{"formula": "2H-SiC", "sg": "P6_3mc", "case": "C_i⁰ defect, 36-atom cell, C-rich", "xc": "MACE-MPA-0 (machine-learned potential)", "defect formation enthalpy ΔH_f [eV]": 4.68}
{"formula": "hexagonal ordered InTe0.5Se0.5", "sg": "P6_3mc", "xc": "PBEsol+D3", "volume [Å3/atom]": 31.7}
{"formula": "trigonal ordered AlP0.5As0.5", "sg": "P3m1", "case": "P_Al⁰ defect (next to 3 As and 1 P), under +1.2% of biaxial strain in the (0001) plane, 36-atom cell", "xc": "PW91", "remark": "doubtful", "calculated largest gap near E_F [eV]": 0.579}
{"formula": "monoclinic Pb6SeS5", "sg": "C2/m", "xc": "DFT-PBE", "remark": "without LO-TO splitting", "highest-frequency Γ mode without LO–TO splitting [cm⁻¹]": 213}
{"formula": "NbMoSe4", "case": "sheet", "xc": "rev-vdW-DF2", "mean density of states in a window of roughly ±0.4 eV centred on E_F [states/eV per atom]": 0.604}
{"formula": "L12 Pt3Fe", "sg": "Pm-3m", "xc": "PET-OMat-S (machine-learned potential)", "remark": "not the ground state", "formation energy per atom [eV per atom]": -0.21, "measured": "formation enthalpy = -82.78 kJ/mol (high-temperature direct synthesis calorimetry)"}
{"formula": "rhombohedral GaBNP (11-20)", "sg": "R3m", "case": "9.6 Å film", "xc": "PBE+D4", "remark": "doubtful: it includes the strain energy of another functional's geometry", "specific surface energy [J/m^2]": 1.63}
{"formula": "PdNi3Si4", "sg": "P21/m", "case": "(010) surface, 6.8 Å film", "xc": "DFT (r2SCAN)", "work function Φ [eV]": 4.73}
{"formula": "rhombohedral ScInAl2O6", "sg": "R3", "case": "V_In⁰ defect, 40-atom cell", "xc": "DFT-PBE", "calculated largest gap near E_F [eV]": 3.613, "calculated E_gap (HOMO-LUMO) [eV]": 0.098}
{"formula": "L12 MgAg3 (111)", "case": "7.1 Å film", "xc": "DFT-PBEsol", "work function Φ [eV]": 4.27}
{"formula": "orthorhombic RuIrNiCu", "sg": "Pmm2", "xc": "DFT-PBE", "volume [Å3/atom]": 12.9}
{"formula": "monoclinic ordered Hf0.5Zr0.5S3", "sg": "Pm", "case": "sheet, 1 layer", "xc": "PBE0@PBE", "calculated band gap E_g [eV]": 2.75}
{"formula": "cubic HfRh3 (111)", "sg": "Pm-3m", "case": "11.2 Å film", "xc": "r²SCAN+D3(BJ)", "mean density of states in a window of roughly ±0.2 eV centred on E_F [states/eV per atom]": 0.924}
{"formula": "TiO2(B)", "sg": "C2/m", "case": "(001) surface, 6.3 Å film", "xc": "DFT (r2SCAN)", "EA [eV]": 4.22, "measured": "TiO2 (rutile, P42/mnm): electron affinity = 3.9 eV (approximate)"}
{"formula": "δ-Ni2Al3", "sg": "P-3m1", "xc": "DFT (r2SCAN)", "mean density of states in a window of roughly ±0.4 eV centred on E_F [states/eV per atom]": 0.262}
{"formula": "orthorhombic ZnTiO2Cl2", "sg": "Pmm2", "case": "sheet, 3 layers", "xc": "LDA+U", "calculated minimum direct band gap [eV]": 0.931}